Computed values

Hf-Pt-Ga compound Hf₂Pt₉Ga in P4/mmm, no. 123
functional: r2SCAN
real part of the dielectric function at 633 nm: 15
dielectric loss factor ε″ at 633 nm wavelength: 34

lanthanum palladium silicide (La₂Pd₁₂Si₇) in P3̄, no. 147
functional: r2SCAN
interband ε2 at 3 eV: 10
interband ε2 at 5 eV: 8.0

C₆H₆AgNO₄ in P2₁/c, no. 14
functional: r²SCAN+rVV10
silver 4d occupation number per atom: 9.8
occupied Ag 4d band centre relative to the VBM: -2.22 eV
carbon 2p occupation number per atom: 2.4
occupied C 2p band centre relative to the VBM: -5.50 eV
oxygen 2p occupation number per atom: 4.7
occupied O 2p band centre relative to the VBM: -3.90 eV

thallium barium sulfide (Tl₂BaS₂) in R3̄m, no. 166
functional: r²SCAN+rVV10
formation enthalpy: -1.23 eV per atom

manganese cobalt germanide (Mn₅Co₆Ge) in Immm, no. 71
functional: r2SCAN
fractional change in magnetic moment per fractional change in volume: 0.25
bulk modulus B: 206 GPa

Ni-Zn-Sn compound Ni₂Zn₃Sn₂ in P6₃/mmc, no. 194
functional: r2SCAN
ħω_p (intraband, unscreened): 5.79 eV
minimum unscreened ħω_p over polarizations: 4.62 eV
lowest plasmon frequency: 14.12 eV
localised surface plasmon Q factor (−ε1/ε2) for 633 nm light: 0.09
percentage of solar radiation absorbed by an opaque slab: 37 %
fraction of daylight transmitted by a 10-nm-thick film: 22 %

cesium lithium hafnium antimonide (Cs₂LiHfSb₂) in Ibam, no. 72
functional: r²SCAN+rVV10
V/N: 35.8 Å3/atom

ZrSiS in P4/nmm, no. 129
functional: r2SCAN
zirconium 4d occupation number per atom: 3.0
occupied Zr 4d band center relative to the Fermi level: -3.81 eV
silicon 3p occupation number per atom: 2.8
occupied Si 3p band center relative to the Fermi level: -4.11 eV
sulfur 3p occupation number per atom: 4.6
occupied S 3p band center relative to the Fermi level: -4.66 eV

scandium selenide (ScSe₃) in Cmcm, no. 63
functional: r²SCAN+rVV10
Sc 3d partial density of states at the Fermi level per eV per Sc atom: 0.030
Se 4p partial density of states at the Fermi level per eV per Se atom: 0.18

cesium silver indium fluoride (Cs₃Ag₂InF₉) in P3̄m1, no. 164
functional: HSE06
theoretical bandgap Eg for a single spin orientation: 4.39 eV

Sr-Pt-Zn compound SrPtZn₂ in R3̄m, no. 166
functional: r2SCAN
magnitude of CQ(Zn): 29.6 MHz
position of the highest-frequency peak in the zinc NQR spectrum: 8.87 MHz

lithium barium hafnium sulfide (Li₂BaHfS₄) in I4̄2m, no. 121
functional: r2SCAN
Vzz at the S nucleus: -0.99 ×10²¹ V/m²
η of the EFG at S: 0.42
magnitude of CQ(S): 1.66 MHz
position of the highest-frequency peak in the sulfur NQR spectrum: 0.854 MHz

C₆H₁₂Ga₄O₁₈P₆ in P1̄, no. 2
functional: r²SCAN+rVV10
V/N: 10.7 Å3/atom
expt.: volume 10.91 Å³/atom (diffraction)

Pt-In-Bi compound Pt₉In₂Bi in P4/mmm, no. 123
functional: r2SCAN
Vzz at the In nucleus: -0.47 ×10²¹ V/m²
η of the EFG at In: 0.00
magnitude of CQ(In): 8.70 MHz
position of the highest-frequency peak in the indium NQR spectrum: 1.45 MHz
Vzz at the Bi nucleus: 7.08 ×10²¹ V/m²
η of the EFG at Bi: 0.00

Sc-Hf-Ir compound Sc₂HfIr₂ in P3̄m1, no. 164
functional: r2SCAN
free-carrier plasma frequency: 4.39 eV
rms Fermi velocity ⟨v_F²⟩^(1/2): 5.33 ×10⁵ m/s
product of resistivity and mean free path: 14.1 ×10⁻¹⁶ Ω m²
ħω_p,min: 4.25 eV
largest principal plasma frequency: 4.67 eV
ρ × λ (best axis): 12.4 ×10⁻¹⁶ Ω m²

strontium rhodium copper antimonide (Sr₂RhCu₃Sb₄) in P4̄m2, no. 115
functional: r2SCAN
antimony 5p occupation number per atom: 4.0
occupied Sb 5p band center relative to the Fermi level: -3.40 eV

cesium sodium plutonium chloride (CsNa₂PuCl₆) in R3, no. 146
functional: r²SCAN+rVV10
me* (DOS): 15 m0
CB effective density of states at 300 K: 1.5e+21 cm^-3
gap to the next-higher conduction band in the same spin channel: 0.05 eV
energy of the opposite-spin conduction band minimum above the CBM: 1.65 eV
hole DOS effective mass: 24 m0
effective density of states for holes at T = 300 K: 3e+21 cm^-3

Mn₇Fe(PO₄)₁₂ in P1, no. 1
functional: r²SCAN+U
oxygen 2p occupation number per atom: 4.9
occupied O 2p band center relative to the Fermi level: -2.95 eV

Mn-Pt-Sn compound Mn₂Pt₉Sn in P4/mmm, no. 123, Mössbauer signal from 119Sn nuclei
functional: r2SCAN
Sn isomer shift δ (vs. CaSnO₃ or SnO₂): 1.39 mm/s
quadrupole splitting (QS) at the Sn site: -0.13 mm/s
Vzz at the Sn nucleus: 1.62 ×10²¹ V/m²
η of the EFG at Sn: 0.00

Sc(SO₄)Cl in P4/nmm, no. 129
functional: r2SCAN
theoretical band-gap energy: 4.51 eV

La₂SiO₄Te in Pbcm, no. 57
functional: r²SCAN shifted to the HSE06 gap
zero-frequency electronic refractive index: 2.31
high-frequency dielectric constant: 5.34
refractive index at 589 nm: 2.44
long-wavelength birefringence: 0.051
589 nm birefringence: 0.053
Abbe's number: 13

scandium silver carbide (Sc₃AgC) in R3̄c, no. 167
functional: r2SCAN
Sc 3d partial density of states at the Fermi level per eV per Sc atom: 1.17
Ag 4d partial density of states at the Fermi level per eV per Ag atom: 0.058
C 2p partial density of states at the Fermi level per eV per C atom: 0.11

barium gold aluminum germanide (BaAu₂AlGe) in P4/nmm, no. 129
functional: r2SCAN
ħω_p (intraband, unscreened): 4.57 eV
minimum unscreened ħω_p over polarizations: 4.28 eV
lowest plasmon frequency: 11.66 eV
percentage of solar radiation absorbed by an opaque slab: 41 %
fraction of daylight transmitted by a 10-nm-thick film: 28 %
spectral width of the indefinite-permittivity range: 0.00 eV

Ga-Al compound GaAl₅ in P3̄m1, no. 164
functional: r2SCAN
C11: 125 GPa
C12: 63.5 GPa
C13: 66.7 GPa
C33: 134 GPa
C44: 27.6 GPa
C14: -3.3 GPa

Rb2NpO4 in I4/mmm
functional: r2SCAN
formation enthalpy: -2.71 eV per atom

TiTe2 in R-3m
functional: r²SCAN+rVV10
absorption cross section per unit volume of a small sphere in water from 400 to 700 nm: 12 μm²/μm³
absorption cross section per unit volume of a small sphere in water from 700 to 1350 nm: 8.6 μm²/μm³

Zn₄P₆ON₁₂ in I4̄3m, no. 217
functional: GW (G0W0 from r²SCAN)
theoretical smallest direct band-gap energy Eg,dir: 5.21 eV
quasiparticle renormalization factor Z at the VBM: 0.80
QP renormalization factor Z_CBM: 0.83
theoretical SOC-corrected band gap: 5.14 eV
theoretical lowest direct bandgap including spin-orbit interaction: 5.21 eV

Y-Zr-Fe compound YZr₃Fe₈ in R3m, no. 160
functional: r2SCAN
DOS at the Fermi level: 0.52 per eV per atom

La₂TeF₄ in R3̄m, no. 166
functional: r2SCAN
lanthanum 5d occupation number per atom: 1.2
occupied La 5d band centre relative to the VBM: -4.84 eV
lanthanum 4f occupation number per atom: 0.2
occupied La 4f band centre relative to the VBM: -4.14 eV
tellurium 5s occupation number per atom: 1.7
occupied Te 5s band centre relative to the VBM: -9.99 eV

Ba-Mg-In compound Ba₈Mg₂In in C2/m, no. 12
functional: r2SCAN
magnetisation μ0M: 0.058 T
spin polarization P at the Fermi energy: 32 %

chloraluminite (AlCl₃·6H₂O)
functional: HSE06
theoretical band-gap energy: 6.66 eV

MgCo₅(P₂O₇)₄ in P1̄, no. 2
functional: r²SCAN+U shifted to the HSE06 gap
zero-frequency electronic refractive index: 2.76
high-frequency dielectric constant: 7.64
refractive index at 589 nm: 1.80
long-wavelength birefringence: 2.044
589 nm birefringence: 0.576
energy at which direct absorption first reaches 1 per micrometre: 0.39 eV